First-principles data

DFT (PBEsol) gives SnSi5C6 (Cm) a formation energy of -0.03 eV/atom.

LAK predicts that KEuHfWO6 (F-43m) (remark: doubtful) has a density of states within about 0.2 eV of the Fermi level of 0.249 states/eV per atom and a spin polarisation near the Fermi level of 8.73 %.

DFT (PBEsol) gives Cu3Au-type Ag3Au a volume of 16.7 Å³/atom.

In the lab, unstrained AgCrSe2 (hexagonal delafossite-type, polar R3m) shows a saturation moment per atom of 0.7 μB (single crystal, in a saturating field, pulsed-field magnetization). DFT (PBE) gives AgCrSe2 (R3m) (+3% (11-20) biaxial strain, out-of-plane dimension fixed) a magnetic moment of 0.75 μB/atom.